RbC8 in Fddd was studied in vdW-DF2, where its cell volume per atom equals 14.2 A^3/atom.
CdSiP2 (cadmium silicon phosphide) in I-42d was studied in r2SCAN-L, where its cell volume per atom equals 21.3 A^3/atom.
Within r2SCAN, beta-ruthenium tetraphosphide in P-1 is found to have a cell volume per atom of 15.6 A^3/atom. When it is measured, the volume is 15.44 Å³/atom (diffraction).
Cu2BaGeS4 in P3_121 was studied in MS2, where its cell volume per atom equals 21.5 A^3/atom. In the lab, Cu2BaGeS4 (P31) shows a volume of 21.65 Å³/atom (diffraction).
Within BLYP, monoclinic samarium niobate is found to have a cell volume per atom of 13.9 A^3/atom.
Within LDA, Zr2Ag in I4/mmm is found to have a cell volume per atom of 19.9 A^3/atom. Experimentally, it has a volume of 21.08 Å³/atom (diffraction).
Within PBE0, 2H-MoSe2 in P63/mmc is found to have a cell volume per atom of 22.6 A^3/atom.
Within LDA, Fe2BP3O12 in P6_3/m is found to have a cell volume per atom of 11.2 A^3/atom. In the lab, it shows a volume of 11.52 Å³/atom (293 K, diffraction).
β-triniobium octabromide was studied in vdW-DF3-opt2, where its cell volume per atom equals 25.3 A^3/atom. Experimentally, Nb3Br8 (R-3m) has a volume of 25.64 Å³/atom (diffraction).
Within RPBE, Sr2YTaO6 (strontium yttrium tantalate) in P2_1/c is found to have a cell volume per atom of 14.8 A^3/atom. Measurements on Sr2YTaO6 (P21/c) find a volume of 14.04 Å³/atom (293 K, diffraction).
Mn3O4 (trimanganese tetraoxide) in I4_1/amd was studied in rev-vdW-DF2, where its cell volume per atom equals 11.0 A^3/atom. Experimentally, it has a volume of 11.21 Å³/atom (diffraction).
Within r2SCAN+D4, B1 tantalum monocarbide is found to have a cell volume per atom of 11.1 A^3/atom. Measurements on it find a volume of 11.04 Å³/atom (diffraction).
Within HSEsol, β-FeSe in P4/nmm is found to have a cell volume per atom of 21.9 A^3/atom. As measured, it has a volume of 19.65 Å³/atom (293 K, diffraction).
body-centered cubic sodium was studied in r2SCAN, where its cell volume per atom equals 37.5 A^3/atom. When Na (Im-3m) is measured, the volume is 37.98 Å³/atom (78 K, diffraction).
CeB6 (cerium hexaboride) in Pm-3m was studied in r2SCANh, where its cell volume per atom equals 10.1 A^3/atom. Experiment gives it a volume of 10.16 Å³/atom (338 K, diffraction).
Within r2SCAN+rVV10, HgCr2Se4 in Fd-3m is found to have a cell volume per atom of 22.3 A^3/atom.
PtPr in Pnma was studied in LDA, where its cell volume per atom equals 23.2 A^3/atom.
Within PET-OMATPES (a learned potential that was trained on r2SCAN), at its own relaxed structure and not DFT's, T1-pentamolybdenum trisilicide is found to have a cell volume per atom of 14.2 A^3/atom. Measurements on it find a volume of 14.17 Å³/atom (diffraction).
MnSn2 in I4/mcm was studied in RPBE, where its cell volume per atom equals 21.0 A^3/atom. As measured, it has a volume of 19.94 Å³/atom (157 K, diffraction).
ScCl3 (scandium(III) chloride) in R-3 was studied in PBE, where its cell volume per atom equals 31.0 A^3/atom. Experimentally, it has a volume of 26.11 Å³/atom (293 K, diffraction).
CuSe3Br in Pmna was studied in OFR2, where its cell volume per atom equals 25.0 A^3/atom. Experimentally, it has a volume of 24.80 Å³/atom (diffraction).
Ga2Na2GeS6 in Fdd2 was studied in rVV10, where its cell volume per atom equals 23.9 A^3/atom. In experiments on it, the volume is 23.31 Å³/atom (293 K, diffraction).
δ-niobium mononitride was studied in r2SCAN0, where its cell volume per atom equals 10.5 A^3/atom. As measured, NbN (Fm-3m) has a volume of 10.47 Å³/atom (diffraction).
Within vdW-DF2, GdNO5H2 in P2_1 is found to have a cell volume per atom of 10.8 A^3/atom. In experiments on GdNO5H2 (P21), the volume is 10.11 Å³/atom (296 K, diffraction).